r2SCAN+SOC gives tetragonal SrRuO₃ (space group I4/mcm) (biaxial ε_∥ = -1%, (110) plane) a total magnetic moment per atom of 0.40 μ_B/atom. Experimentally, unstrained SrRuO3 (orthorhombic distorted perovskite (GdFeO3 type), Pnma) has a saturation moment per atom of 0.28 μB (high-field magnetization).
optB88-vdW gives Sn2ZnO3 (space group C2/m) (remark: doubtful: it includes the strain energy of another functional's geometry) an E_form of -1.28 eV per atom.
MACE-MPA-0 (machine-learned potential) predicts that Ba₂PtO₄ (space group Cmmm) has an E_form of -1.86 eV per atom.
PET-OMAD-S (machine-learned potential) predicts that Ga₄BP₅ (space group R3m) has an average volume per atom of 18.3 A^3/atom.
DFT (PBEsol) predicts that ordered Ga₀.₆Al₀.₄N (space group I4̄m2) (remark: without LO-TO splitting) has a maximum zone-center phonon frequency (no LO-TO splitting) of 777 cm-1.
HSE12s predicts that Tl₂PtF₆ (space group Fm3̄m) has a computed minimum direct band gap of 4.617 eV.
HSE06 hybrid DFT gives Mg2Cd2STe3 (space group Cm) (at 1.5 GPa) a computed minimum direct band gap of 2.146 eV.
DFT (PBEsol) gives Ga6N2SbAs3 (space group P1) a bulk modulus K of 83 GPa.
revTPSS gives MgGeS₃ (space group R3̄) a computed minimum direct band gap of 1.321 eV.
DFT-LDA gives IrSiGe (space group Pmn21) an E_form of -0.38 eV per atom.
HSE06+D3 gives ordered BeBr₁.₅Cl₀.₅ (space group P1) a computed bandgap of 6.75 eV.
EAM (force field) predicts that L12 Pt₃Ag (space group Pm3̄m) (-1% axial strain in the [110] direction) (remark: without LO-TO splitting) has a maximum zone-center phonon frequency (no LO-TO splitting) of 192 cm-1.
HISS gives SrIr₂As₂ (space group I4/mmm) an average volume per atom of 19.8 A^3/atom.
DFT (PBEsol) predicts that ordered LaAl₀.₅Ga₀.₅ (space group Amm2) (at the lattice parameters of La₂AlSi) has a lowest optical phonon frequency at Γ (imaginary shown as negative) of 73.16 cm-1.
HSE06 hybrid DFT predicts that KNa₂Au₃P₂ (space group R3̄m) has a cell parameter a of 5.929 Å, a lattice parameter c of 18.78 Å, a crystallographic density D_x of 6.428 g/cc, an average nearest-neighbor distance ⟨d_NN⟩ of 2.673 Å, a shortest center-to-vertex distance in the K coordination polyhedron of 3.568 Å and a distance from potassium to the furthest atom in its first coordination sphere of 3.719 Å.
DFT (PBEsol) predicts that YAl₂Ga₂N₅ (space group R3m) has an average electron effective mass of 0.23 m0.
DFT (PBEsol) gives ordered FrCl₀.₂₅Br₀.₇₅ (space group Pm3̄m) an average electron effective mass of 0.33 m0.
DFT-LDA gives ZrIrP (space group F4̄3m) (remark: doubtful) a hole effective mass m_h* harmonically averaged over directions of 0.650 m0.
DFT (PBEsol) predicts that ordered Mg₀.₅Zn₀.₅Ti (space group P4mm) has an average DOS within approximately ±0.2 eV of the Fermi level of 0.949 states/eV per atom, an average electron speed at the Fermi level of 2.467 10⁵ m/s, a G_Hill of 33.45 GPa, a Young's modulus (Voigt–Reuss–Hill average) of 88.19 GPa, an elastic stiffness constant C11 of 136.7 GPa and an elastic stiffness constant C12 of 21.10 GPa.
r2SCAN meta-GGA predicts that PtRu₃ (space group Pm3̄m) has a computed bandgap of 0.00 eV.
SevenNet-0+D3(BJ) (machine-learned potential) predicts that LaYV₂O₈ (space group I4̄m2) has an average volume per atom of 14.5 A^3/atom.
r2SCAN meta-GGA predicts that Co₂NiGe₂ (space group R3m) has a computed bandgap of 0.00 eV.
DFT-LDA gives Ru₂CO (space group I4₁/amd) a computed bandgap of 0.00 eV.
DFT-LDA gives PdIn₂ (space group I4/mcm) (remark: doubtful: it includes the strain energy of another functional's geometry) an E_form of -0.43 eV per atom.
r2SCAN meta-GGA gives HfZrTi2Ta4Ge4 (space group Amm2) an average DOS within approximately ±0.4 eV of the Fermi level of 0.507 states/eV per atom.
DFT-LDA predicts that Pb4HgS3Se2 (space group I4mm) has an E_form of -0.47 eV per atom.
HSE06+D3(BJ) predicts that AlSiS (space group R3̄m) (biaxial ε_∥ = +0.75%, (0001) plane) has a computed bandgap of 1.70 eV.
DFT (PBEsol) predicts that B19 VPt has a bulk modulus K of 267 GPa.
r2SCAN meta-GGA predicts that K₂AuAgS₂ (space group C2/m) (remark: doubtful) has a hole effective mass m_h* harmonically averaged over directions of 0.452 m0.
HISS predicts that Mg₅PdAl (space group P4/mmm) has a computed bandgap of 0.00 eV.
r2SCAN meta-GGA gives ordered Ba₃.₅Ca₀.₅Cd (space group P1) a computed bandgap of 0.00 eV.
MEAM (force field) predicts that MoPd4 (space group I4/m) (+1% biaxial strain in the (001) plane) (remark: without LO-TO splitting) has a maximum zone-center phonon frequency (no LO-TO splitting) of 219 cm-1.